First-principles data

At the DFT (PBEsol) level, IrRhCoCu (P3m1) (spins parallel) shows a lattice parameter a of 2.646 Å, a c-axis lattice parameter of 8.352 Å, a volumetric mass density of 13.69 g/cm^3 and a mean nearest-neighbour distance of 2.556 Å.
According to DFT (r2SCAN), PtCu$_{3}$Al$_{6}$ (P3m1, #156) ((0001)-plane biaxial strain: +2.4%) has a lattice parameter a of 4.256 Å, a c-axis lattice parameter of 9.908 Å, a volumetric mass density of 5.850 g/cm^3, a mean nearest-neighbour distance of 2.462 Å, a shortest Al nearest-neighbour distance of 2.410 Å and a longest Al–X distance (X = first-shell neighbor) of 3.110 Å.
According to DFT (r2SCAN), IrAl$_{2}$ (Fm$\bar{3}$m, #225) has a lattice parameter a of 5.851 Å, a volumetric mass density of 8.165 g/cm^3, a mean nearest-neighbour distance of 2.533 Å, a shortest Al nearest-neighbour distance of 2.533 Å and a longest Al–X distance (X = first-shell neighbor) of 2.533 Å.
According to r²SCAN+D3(BJ), Pt$_{2}$PdSe$_{6}$ (P$\bar{3}$1m, #162) has a lattice parameter a of 6.487 Å, a c-axis lattice parameter of 5.023 Å, a volumetric mass density of 8.804 g/cm^3, a mean nearest-neighbour distance of 2.513 Å, a shortest Pt nearest-neighbour distance of 2.511 Å and a longest Pt–X distance (X = first-shell neighbor) of 2.511 Å.
At the DFT (r2SCAN) level, V$_{5}$W$_{2}$Cr (I4/mmm, #139) (at 6 GPa) shows a lattice parameter a of 4.237 Å, a c-axis lattice parameter of 11.86 Å, a volumetric mass density of 10.52 g/cm^3, a mean nearest-neighbour distance of 2.567 Å, a shortest V nearest-neighbour distance of 2.551 Å and a longest V–X distance (X = first-shell neighbor) of 3.086 Å.
According to DFT (r2SCAN), 211 MAX phase Nb$_{2}$AlC (uniaxial strain ∥ [11$\bar{2}$0]: +1.2%) has a lattice parameter a of 3.107 Å, a c-axis lattice parameter of 13.88 Å, a volumetric mass density of 6.389 g/cm^3, a mean nearest-neighbour distance of 2.351 Å, a shortest C nearest-neighbour distance of 2.180 Å and a longest C–X distance (X = first-shell neighbor) of 2.192 Å. Experiment gives unstrained Nb2AlC (P63/mmc) a = 3.107, c = 13.888 Å (polycrystal, aluminium-poor samples) and a density of 6.34 g/cm³ (polycrystal).
According to DFT (PBEsol), UCuAs$_{2}$ (P4/nmm, #129) ((001)-plane biaxial strain: +1.5%) has a lattice parameter a of 3.964 Å, a c-axis lattice parameter of 9.150 Å, a volumetric mass density of 10.43 g/cm^3, a mean nearest-neighbour distance of 2.689 Å, a shortest As nearest-neighbour distance of 2.511 Å and a longest As–X distance (X = first-shell neighbor) of 2.945 Å. As measured, unstrained UCuAs2 (tetragonal, P4/nmm) has a density of 10.04 g/cm³.
At the hybrid DFT (HSE06) level, CsBi4Te6 (C2/m) (+2% biaxial strain in the (100) plane) shows a lattice parameter a of 52.04 Å, a lattice parameter b of 4.496 Å, a c-axis lattice parameter of 14.98 Å, a volumetric mass density of 6.715 g/cm^3, a mean nearest-neighbour distance of 3.117 Å and a shortest Bi nearest-neighbour distance of 2.957 Å. When CsBi4Te6 (C2/m) is measured, a = 51.92, b = 4.402, c = 14.512 Å (single crystal, 293 K, single-crystal X-ray diffraction, on the paper's own axes). When unstrained CsBi4Te6 (C2/m) is measured, the density is 7.088 g/cm³ (single crystal, 293 K, X-ray density, single-crystal X-ray diffraction).
At the hybrid DFT (HSE06) level, CsLaCdTe3 (Cmcm) (+1.5% uniaxial strain along [100]) shows a lattice parameter a of 4.758 Å, a lattice parameter b of 17.11 Å, a c-axis lattice parameter of 12.24 Å, a volumetric mass density of 5.112 g/cm^3, a mean nearest-neighbour distance of 3.091 Å and a shortest Cd nearest-neighbour distance of 2.811 Å. As measured, CsLaCdTe3 (Cmcm) has a = 4.639, b = 16.702, c = 12.168 Å (293 K, diffraction, on the paper's own axes). As measured, unstrained CsLaCdTe3 (orthorhombic, Cmcm) has a density of 5.404 g/cm³ (calculated from X-ray cell).
At the HSE06+D3 level, InGaO3 (Cmc21) (+2% biaxial strain in the (010) plane) shows a lattice parameter a of 3.314 Å, a lattice parameter b of 14.83 Å, a c-axis lattice parameter of 5.260 Å, a volumetric mass density of 5.974 g/cm^3, a mean nearest-neighbour distance of 1.915 Å and a shortest In nearest-neighbour distance of 2.130 Å.
At the DFT (PBEsol) level, MgTiFe4 (F-43m) (+0.5% uniaxial strain along [111]) (remark: doubtful) shows a lattice parameter a of 6.678 Å, a volumetric mass density of 6.590 g/cm^3, a mean nearest-neighbour distance of 2.490 Å, a shortest Mg nearest-neighbour distance of 2.763 Å, a longest Mg–X distance (X = first-shell neighbor) of 2.901 Å and a strain averaged over the two transverse directions of -0.120 %.
According to DFT (r2SCAN), PbZrO$_{3}$ (R$\bar{3}$, #148) has a lattice parameter a of 5.561 Å, a c-axis lattice parameter of 19.32 Å, a volumetric mass density of 6.672 g/cm^3, a mean nearest-neighbour distance of 2.134 Å, a shortest Zr nearest-neighbour distance of 2.096 Å and a longest Zr–X distance (X = first-shell neighbor) of 2.114 Å. In experiments on PbZrO3 (Pbam), the density is 8.3 g/cm³.
According to hybrid DFT (HSE06), Mg$_{2}$Cd$_{2}$S$_{2}$TeSe (Pm, #6) has a lattice parameter a of 6.915 Å, a lattice parameter b of 4.282 Å, a c-axis lattice parameter of 7.370 Å, a volumetric mass density of 4.140 g/cm^3, a mean nearest-neighbour distance of 2.533 Å and a β (conventional cell) of 90.14 °.
According to DFT (PBEsol), IrNi$_{3}$Ag$_{6}$Al$_{2}$ (P3m1, #156) has a lattice parameter a of 4.306 Å, a c-axis lattice parameter of 10.83 Å, a volumetric mass density of 10.21 g/cm^3 and a mean nearest-neighbour distance of 2.572 Å.
According to DFT (r2SCAN), TiMoTaC$_{3}$ (P3m1, #156) (at 4 GPa) has a lattice parameter a of 3.092 Å, a c-axis lattice parameter of 7.561 Å, a volumetric mass density of 9.569 g/cm^3, a mean nearest-neighbour distance of 2.178 Å, a shortest Ti nearest-neighbour distance of 2.154 Å and a longest Ti–X distance (X = first-shell neighbor) of 2.192 Å.
At the DFT (r2SCAN) level, Al5N3PAs (Imm2) (-0.5% biaxial strain in the (010) plane) shows a lattice parameter a of 3.454 Å, a lattice parameter b of 3.481 Å, a c-axis lattice parameter of 23.22 Å, a volumetric mass density of 3.365 g/cm^3, a mean nearest-neighbour distance of 2.060 Å and a shortest As nearest-neighbour distance of 2.337 Å.
At the DFT (r2SCAN) level, Ag5Cu3 (Amm2) (-0.8% uniaxial strain along [010]) shows a lattice parameter a of 2.864 Å, a lattice parameter b of 5.726 Å, a c-axis lattice parameter of 14.76 Å, a volumetric mass density of 10.01 g/cm^3, a mean nearest-neighbour distance of 2.630 Å and a shortest Ag nearest-neighbour distance of 2.636 Å.
At the DFT (r2SCAN) level, MnCo8 (I4/mmm) shows a lattice parameter a of 7.522 Å, a c-axis lattice parameter of 3.544 Å, a volumetric mass density of 8.717 g/cm^3 and a mean nearest-neighbour distance of 2.428 Å.
At the hybrid DFT (HSE06) level, AgCdAlTe3 (Cm) (+0.8% biaxial strain in the (001) plane) shows a lattice parameter a of 15.04 Å, a lattice parameter b of 4.488 Å, a c-axis lattice parameter of 6.430 Å, a volumetric mass density of 5.351 g/cm^3, a mean nearest-neighbour distance of 2.682 Å and a shortest Cd nearest-neighbour distance of 2.819 Å.
According to DFT (PBEsol), FeCo$_{4}$Cu$_{3}$ (Pmmm, #47) ((100)-plane biaxial strain: +1%) has a lattice parameter a of 3.448 Å, a lattice parameter b of 3.613 Å, a c-axis lattice parameter of 7.015 Å, a volumetric mass density of 9.163 g/cm^3, a mean nearest-neighbour distance of 2.456 Å and a shortest Fe nearest-neighbour distance of 2.465 Å.
At the DFT (r2SCAN) level, TaGe (P213) shows a lattice parameter a of 5.111 Å, a volumetric mass density of 12.62 g/cm^3, a mean nearest-neighbour distance of 2.589 Å and a min. NN distance for Ta of 2.589 Å.
At the HSE06+D3 level, C$_{5}$FeO$_{5}$ (C2/c, #15) (at 6 GPa) shows a lattice parameter a of 10.82 Å, a lattice parameter b of 6.213 Å, a c-axis lattice parameter of 8.478 Å, a volumetric mass density of 2.417 g/cm^3, a mean nearest-neighbour distance of 1.198 Å and a shortest Fe nearest-neighbour distance of 1.757 Å. When C5FeO5 (C2/c) is measured, a = 11.71, b = 6.8, c = 9.28 Å (X-ray diffraction, on the paper's own axes).
According to DFT (PBEsol), ScFeSb (P6$_{3}$mc, #186) (treated as non-magnetic) has a lattice parameter a of 4.338 Å, a c-axis lattice parameter of 6.329 Å, a volumetric mass density of 7.166 g/cm^3 and a mean nearest-neighbour distance of 2.624 Å.
At the DFT (r2SCAN) level, Zn$_{3}$N$_{2}$ (R$\bar{3}$c, #167) shows a lattice parameter a of 5.279 Å, a c-axis lattice parameter of 14.05 Å, a volumetric mass density of 6.584 g/cm^3 and a mean nearest-neighbour distance of 2.015 Å. In the lab, Zn3N2 (cubic, Ia-3) shows a density of 6.22 g/cm³ (298 K).